DFT results

Ge$_2$PbS$_3$ (No. 71); PBEsol; volume per atom 21 A^3/atom
SnSe, sheet, +1% biaxial strain in its plane; PW91; m$_h$* (harmonic average over directions) 0.174 mₑ; energy difference ΔE with respect to the unstrained lattice 1.104 meV atom⁻¹; mean in-plane 2D stress (positive = tensile) 0.470 N/m
O$_6$Si$_2$Zr (No. 21), at 6 GPa; r2SCAN (remark: doubtful); m$_h$* (harmonic average over directions) 1.704 mₑ
SbVSe4 (P-6m2), -1% biaxial strain in the (0001) plane; PBE+D3(BJ); magnetic moment 0.2 μB/atom
GeO$_8$Sn$_3$ (No. 12), (001) biaxial strain, ε = +2%; PBEsol; calculated bandgap energy 0.7 eV
NNb (No. 109); PBE; Hill-averaged shear modulus G$_H$ 232.9 GPa; Hill-averaged Young's modulus 560.2 GPa; single-crystal elastic constant C11 687.1 GPa; single-crystal elastic constant C12 143.3 GPa; single-crystal elastic constant C13 139.5 GPa [observed: NNb (hexagonal epsilon-NNb, P63/mmc): shear modulus = 200.5 GPa (ceramic, 300 K, ultrasonic interferometry); NNb (ε, hexagonal, P63/mmc): Young's modulus = 480 GPa]
CuNaO (No. 139), (100) biaxial strain, ε = -3%; PBE; m$_h$* (harmonic average over directions) 3.590 mₑ; energy difference ΔE with respect to the unstrained lattice 7.696 meV atom⁻¹; mean in-plane stress σ$_∥$ (positive = tensile) -2.585 GPa
AlNbO$_4$ (No. 60), (001) biaxial strain, ε = +1.2%; PBEsol; calculated bandgap energy 2.7 eV